DFT results

With HSE06, we obtain for FeCo3Au3 (space group Cm) (uniaxially strained by -1.5% along [100]) an average DOS within approximately ±0.2 eV of the Fermi level of 0.310 states/eV per atom, a spin polarization near the Fermi level of -29.78 % and a maximum local spin moment of 3.325 μ_B. Calculations on Mg5HgO6 (space group C2/m) with OFR2 yield a theoretical lowest direct bandgap of 2.011 eV. When YSn2 (Cmcm) is measured, the formation enthalpy is -194.5 kJ/mol, or -0.6721 eV/atom (direct isoperibol calorimetry). Calculations on YSn2 (space group I41/amd) with r2SCAN+SOC yield an E_form of -0.40 eV/atom. Calculations on V2MoO8 (space group C2/m) (at a pressure of 8 GPa) with LDA yield an average DOS within approximately ±0.4 eV of the Fermi level of 0.161 states/eV per atom. With evGW0@PBEsol, we obtain for scheelite SrWO4 (space group I41/a) (+3% shear strain between [001] and [100]) a theoretical lowest direct bandgap of 7.090 eV. Calculations on V3PbC (space group Cmcm) (at a pressure of 16 GPa) with LDA yield an average DOS within approximately ±0.2 eV of the Fermi level of 0.686 states/eV per atom. With GW (G₀W₀@r2SCAN), we obtain for LaMoN3 (space group Ama2) (in the YMoN3 lattice) a theoretical E_gap of 2.00 eV. With r2SCAN, we obtain for HfZr7C4As (space group R3m) a C33 of 185.7 GPa, a C44 of 62.24 GPa, a Poisson's ratio (Hill) of 0.237, a polycrystalline longitudinal sound velocity of 5.945 km s⁻¹, a S-wave velocity of the polycrystalline material of 3.489 km s⁻¹ and a Debye temperature from elastic constants of 441.9 K. Calculations on niobium(V) iodide (space group P-1) (at a pressure of 4 GPa) with r2SCAN+D3(BJ) yield a maximum first-shell bond length around niobium of 2.883 Å and a volume change of -15.74 %. Calculations on FeNiAg2 (space group P4mm) with PET-OMat-S (machine-learned potential) yield a modulus of rigidity (Hill average) of 38.07 GPa, an isotropic Young's modulus in the Voigt–Reuss–Hill (VRH) scheme of 102.6 GPa, a C11 of 168.9 GPa, a C12 of 68.30 GPa, a C13 of 98.21 GPa and a C33 of 139.9 GPa. Calculations on Ti3Co5 (space group P4/mmm) with mBEEF yield a magnetization M of 0.73 μ_B/atom. With WC, we obtain for Sr2Ca2Sb2Se (space group I4/mmm) (remark: without LO-TO splitting) a top zone-centre optical mode of 361 cm⁻¹. Calculations on PbSn4Te5 (space group I4/m) with PET-OMat-S (machine-learned potential) yield an E_form of -0.32 eV/atom. Calculations on Ir2InB (space group Cmcm) with LDA (remark: doubtful: the average over energy may be far from the value at the Fermi level itself, and can even change the other way) yield an average DOS within approximately ±0.2 eV of the Fermi level of 0.320 states/eV per atom. With PET-OMat-S (machine-learned potential), we obtain for Al7P2NSb4 (space group R3m) an E_form of -0.17 eV/atom. Calculations on Mg3HgZnS5 (space group R3m) with PBEsol yield an average volume per atom of 22.4 A^3/atom.